PET-OMAD-S (machine-learned potential) predicts that ordered Si0.5Ge0.5 in Pmma has a polycrystalline transverse sound velocity of 3.384 km/s and a Debye temperature derived from elastic moduli of 404.1 K. Experimentally, LiF (Fm-3m) has a volume of 8.17 Å³/atom (diffraction). r2SCAN+D3(BJ)-ATM predicts that LiF in P63/mmc has a V/N of 9 A^3/atom. HSE12s+SOC gives La6Cu3Ni in Amm2 (ε_[010] = +0.5%, uniaxial) a strain energy of 0.095 meV/atom and a uniaxial stress σ (positive in tension) of 0.242 GPa. PBEsol gives HgZn5S4Se2 in P3m1 a bulk modulus B of 70 GPa. r2SCAN gives ZnP in P-1 a lattice constant a of 4.018 Å, a b of 4.029 Å, a cell length c of 5.528 Å, a density of 4.390 g/cc and an average nearest-neighbour interatomic distance of 2.293 Å. PBEsol gives Ni2AuSi in P4/mmm a (ρλ)_avg over directions of 9.213 10⁻¹⁶ Ω m², a resistivity–mean free path product in the basal plane of 8.139 10⁻¹⁶ Ω m², a ρλ along the c-axis of 12.52 10⁻¹⁶ Ω m², a polycrystalline Poisson's ratio ν (Hill average) of 0.363, a vL (polycrystal) of 5.035 km/s and a polycrystalline transverse sound velocity of 2.334 km/s. WC gives Li2LaS3 in P-3m1 a calculated band gap of 0.0 eV. HSE06+D3(BJ) predicts that YBi3S4Se2 in Pm has a bulk modulus B of 42 GPa. r2SCAN gives RuNi in P3m1 an intrinsic resistivity at 300 K of 21 μΩ cm. r2SCAN+SOC gives Ti2GaC in R3m a density of states N(E) averaged over approximately EF ± 0.2 eV of 0.293 states/eV per atom and a mean Fermi speed of 4.764 10⁵ m/s. optPBE-vdW predicts that C14 Be2V has a V/N of 10 A^3/atom. SOGGA predicts that BaSr5SSe3Te2 in Cm ([100] axis strained by -2.4%, remaining dimensions unchanged) has a strain energy of 5.901 meV/atom and a uniaxial stress σ (positive in tension) of -2.563 GPa. Stillinger-Weber (force field) predicts that Cd8S6SeTe in R3m ([0001] axis strained by +2%, remaining dimensions unchanged) has a lowest optical phonon frequency at Γ (imaginary shown as negative) of 28.86 cm^-1. Measurements on Li2S (Fm-3m) find a volume of 15.62 Å³/atom (diffraction). LDA predicts that cubic Li2S has a V/N of 14 A^3/atom. PBEsol gives TaPtIn in F-43m a lowest optical phonon frequency at Γ (imaginary shown as negative) of 152.3 cm^-1 and a birefringence (ne − no) of 0.000. GAM gives Cs2ScAlTe4 in C2 a hole conductivity effective mass (directional harmonic mean) of 1.055 m₀. HSE06 predicts that YHfGe in P4/nmm has a calculated band gap of 0.0 eV. TPSSh gives CuAlI4 in I-4 a calculated smallest direct gap of 3.586 eV. HSE06 predicts that RbSc2Cl7 in Cmmm (-1.5% biaxial strain in the (001) plane) has a calculated smallest direct gap of 3.880 eV. PBEsol predicts that Cs2HfBr4I2 in I4/mmm has a bulk modulus B of 11 GPa. r2SCAN predicts that WPdSi2 in P4/mmm has a V/N of 14 A^3/atom. r2SCAN predicts that YRuIr in Imma (+3% (001) biaxial strain) has a maximum first-shell bond length around iridium of 2.783 Å and a strain perpendicular to the (001) plane of -3.594 %. When unstrained GeO2 (hexagonal, quartz type, P3121) is measured, the band gap is 6.6 eV. r2SCAN+D3(BJ) gives α-quartz GeO2 in P3121 (-3% biaxial strain in the (0001) plane) a calculated smallest direct gap of 4.315 eV. r2SCAN gives Ba2LiO3 in Immm a calculated band gap of 0.0 eV. PET-OMat-S+D3(BJ) (machine-learned potential) predicts that Ga3AlAs3Sb in R3m (applied [0001]–[1-100] shear of +2.4%) (remark: without LO-TO splitting) has a highest Γ-point phonon frequency of 345 cm^-1. PBEsol gives Ag2CuAuGa8 in I4/mmm a V/N of 18 A^3/atom. BEEF-vdW predicts that YGeNO2 in Imma has a lowest optical phonon frequency at Γ (imaginary shown as negative) of -108.3 cm^-1. MACE-MPA-0 (machine-learned potential) gives Hf3TaO in Pm-3m (remark: without LO-TO splitting) a highest Γ-point phonon frequency of 449 cm^-1. SOGGA predicts that Al4P2AsSb in I-4 has a V/N of 23 A^3/atom. WC+SOC gives MgLu3C in Pm-3m (same cell size and shape as MgY3C) a calculated band gap of 0.0 eV. SCAN gives NiAuSn4 in P4/mmm a density of states N(E) averaged over approximately EF ± 0.2 eV of 0.356 states/eV per atom. PBEsol predicts that Sr2SeTe in P4/mmm has a total-energy difference E − E_R-3m of 25.58 meV/atom.